Calculated properties

| formula | space group | system | method | remark | highest Γ-point phonon frequency [1/cm] | experiment |
|---|---|---|---|---|---|---|
| coesite (silicon dioxide) | - | +2.4% equibiaxial strain in (100), other strain components zero | DFT (r2SCAN) | without LO-TO splitting | 1166 | unstrained SiO2 (P42/mnm): highest zone-centre phonon = 966.2 cm⁻¹ (Raman) |
| CrB-type calcium monosilicide | Cmcm, #63 | - | DFT (r2SCAN) | without LO-TO splitting | 379 | CaSi (Cmcm): highest zone-centre phonon = 355.9 cm⁻¹ (film, micro-Raman at room temperature) |
| Fr2AgGaF6 | Fm-3m, #225 | under biaxial strain of +1.5% in the (111) plane | PET-MAD-S 1.6 (machine-learned potential) | without LO-TO splitting | 463 | - |
| Ni6In2N | Fm-3m | - | DFT (PBEsol) | without LO-TO splitting | 567 | - |
| Li2GaBS4 | I-4, #82 | - | DFT (r2SCAN) | without LO-TO splitting | 625 | - |
| rutile-type iridium dioxide | - | sheared by +3.38% between the [100] and [001] axes | DFT (PBEsol) | without LO-TO splitting | 753 | unstrained IrO2 (rutile, P42/mnm): highest zone-centre phonon = 752 cm⁻¹ (Raman scattering) |
| Ru2Ge3 | P-4c2, #116 | - | PET-OMat-S (machine-learned potential) | without LO-TO splitting | 313 | - |
| AlWN3 | P2_1/m, #11 | - | DFT (PBEsol) | without LO-TO splitting | 987 | - |
| BaSrAuBi | F-43m, #216 | - | hybrid DFT (HSE06) | without LO-TO splitting | 99 | - |
| Ti3NbNi2 | Fmm2 | - | PET-OMat-S (machine-learned potential) | without LO-TO splitting | 313 | - |
| Ge3C | R3m, #160 | - | DFT (PBEsol) | without LO-TO splitting | 616 | - |
| SrCdCu4O6 | Pmm2, #25 | under biaxial strain of +1.2% in the (001) plane | DFT (r2SCAN) | without LO-TO splitting | 607 | - |
| NbRuPtPd | Pmmm | - | hybrid DFT (HSE06) | doubtful: differences from other cells or methods may come from unequal k-meshes, smearings or other settings; without LO-TO splitting | 221 | - |
| NaPt2S3 | R-3m, #166 | cell parameters taken from NaPt2Se3 | DFT (r2SCAN) | without LO-TO splitting | 347 | - |
| LaZn3Al | I4mm | - | MACE-MPA-0 (machine-learned potential) | without LO-TO splitting | 263 | - |
| TiRuPtCu | Pmmm, #47 | - | DFT (PBEsol) | without LO-TO splitting | 242 | - |
| AsSeCl | P3m1, #156 | P = 3 GPa | DFT-LDA | without LO-TO splitting | 290 | - |
| cubic CaHfF6 | - | - | DFT (PBEsol) | without LO-TO splitting | 642 | - |
| BaGeP | P-6m2, #187 | - | DFT (PBEsol) | without LO-TO splitting | 228 | - |
| YCo2SiAs | I4mm, #107 | - | SevenNet-l3i5 (machine-learned potential) | without LO-TO splitting | 358 | - |
| Zr2Ni2Ga | Cmmm, #65 | - | SevenNet-l3i5 (machine-learned potential) | without LO-TO splitting | 238 | - |
| CoRuAu2 | I-4m2, #119 | - | SevenNet-0 (machine-learned potential) | doubtful: it relaxed to a cell whose proportions differ from the given one's by over 8%; without LO-TO splitting | 158 | - |
| SrMgAg2Si2 | P-3m1, #164 | - | DFT (PBEsol) | without LO-TO splitting | 268 | - |
| Sr2ZnO2Br2 | C2/m, #12 | - | r2SCAN+D3(BJ)-ATM | without LO-TO splitting | 700 | - |